Calculations on 2H-aluminum phosphide (biaxial ε_∥ = -0.75%, (0001) plane) with DFT (PBEsol) yield a mean electron effective mass of 0.32 m_e.
With PET-OMAD-S (machine-learned potential), we obtain for Zr3TiC2Sn2 (space group P3m1) (+1.2% uniaxial strain along [11-20]) an energy relative to the unstrained cell of 1.335 meV/atom and a uniaxial stress, positive in tension of 2.119 GPa.
Calculations on Rb2KYF6 (space group Fm-3m) with TPSS (remark: doubtful) yield a hole mass (harmonic mean over directions) of 6.392 m_e.
Calculations on monoclinic CdHg2S3 (space group Cc) with GAM yield a theoretical smallest direct gap of 0.276 eV.
With MACE-MPA-0 (machine-learned potential), we obtain for rhombohedral BAl4PSb4 (space group R3m) an elastic constant C44 of 24.55 GPa, a Poisson's ratio (Hill average) of 0.318, a Vickers hardness (empirical estimate) of 3.933 GPa, a longitudinal speed of sound in a polycrystal of 4.851 km/s, a transverse speed of sound in a polycrystal of 2.507 km/s and an elastic Debye temperature of 283.9 K.
With B3LYP, we obtain for rhombohedral CdHg3S2Te2 (space group R3m) a theoretical band gap of 0.00 eV.
Calculations on rhombohedral ordered PbSe0.8Te0.2 (space group R3m) with r2SCAN meta-GGA yield a hole mass (harmonic mean over directions) of 0.590 m_e.
With r2SCAN meta-GGA, we obtain for rhombohedral CrRuIrGa (space group R3m) (-2% uniaxial strain parallel to [1-100]) (remark: doubtful: the average over energy may be far from the value at the Fermi level itself, and can even change the other way) a density of states within about 0.4 eV of the Fermi level of 0.271 states/eV per atom.
Calculations on trigonal Hf3W2Se9Te (space group P3m1) with HSE06 hybrid DFT yield a density of states within about 0.4 eV of the Fermi level of 0.194 states/eV per atom.
Calculations on orthorhombic molybdenum diphosphide (space group Cmc21) (biaxial ε_∥ = -0.8%, (001) plane) with HSE06 hybrid DFT yield a volume of 14.2 Å³/atom.
Calculations on orthorhombic Pd4AuCuSn2 (space group Pmmm) (biaxial ε_∥ = -1.5%, (001) plane) with PET-OMat-S (machine-learned potential) (remark: without LO-TO splitting) yield a highest zone-center phonon frequency of 194 cm-1.
With DFT-LDA, we obtain for monoclinic Hf2S3 (space group C2/m) a volume of 18.6 Å³/atom.
With WC, we obtain for orthorhombic ordered NaSi0.75Ge0.25 (space group Pmm2) (biaxial ε_∥ = +0.5%, (010) plane) a density of states within about 0.2 eV of the Fermi level of 0.265 states/eV per atom.
As measured, MgO (Fm-3m) has a band gap of 7.8 eV. Calculations on rhombohedral magnesium oxide (space group R3m) with DFT (PBEsol) yield a theoretical smallest direct gap of 3.453 eV.
With r²SCAN+rVV10, we obtain for monoclinic SnZrTiSe6 (space group Cm) a volume of 25.1 Å³/atom.
With PET-OMat-S (machine-learned potential), we obtain for Ta6W5Ru (space group Immm) a formation energy of -0.17 eV/atom.